DFT results

rock-salt YSe in Fm-3m by PBEsol -> a-axis lattice constant 5.692 Å, D$_{calc}$ 6.048 g/cm3, average nearest-neighbour interatomic distance 2.846 Å, d$_{min}$(Se–first shell) 2.846 Å, distance from selenium to the furthest atom in its first coordination sphere 2.846 Å [measured: a = 5.711 Å]
Zr$_3$GeO$_8$ in Pmmm by PBEsol -> average volume per atom 10.5 Å^3/atom [measured: Zr3GeO8 (I-42m): volume 10.91 Å³/atom (diffraction)]
Cd3SnSe3Te in P3m1 by PBEsol (remark: without LO-TO splitting) -> highest phonon wavenumber at q = 0 (without LO–TO splitting) 180 cm-1
TaGeSi in Fdd2, uniaxial strain ε = +1% along [100] by r2SCAN -> a-axis lattice constant 4.914 Å, b 8.681 Å, c-axis lattice parameter 8.714 Å, D$_{calc}$ 10.07 g/cm3, average nearest-neighbour interatomic distance 2.568 Å, d$_{min}$(Si–first shell) 2.537 Å
tin cadmium selenide SnCdSe$_2$, free-standing 2D crystal, +1.5% uniaxial strain along the shortest lattice vector by r2SCAN -> CBM effective mass 0.33 m₀
HgCaSTe in P4/mmm, at a pressure of 1.5 GPa by PBE -> a-axis lattice constant 4.082 Å, c-axis lattice parameter 6.383 Å, D$_{calc}$ 6.250 g/cm3, average nearest-neighbour interatomic distance 2.887 Å, average Ca-site bond length (6 nearest neighbors) 2.988 Å
strontium ruthenium niobium oxide Sr$_2$RuNbO$_6$ in I4/m, biaxial ε$_∥$ = +0.75%, (001) plane by r2SCAN -> net magnetic moment μ 0.10 μ_B/atom
ordered HgS$_{0.5}$Se$_{0.5}$ in P-4m2 by PET-MAD-S 1.6 (machine-learned potential) -> lowest ω$_{opt}$(Γ) (< 0 if imaginary) 26.10 cm-1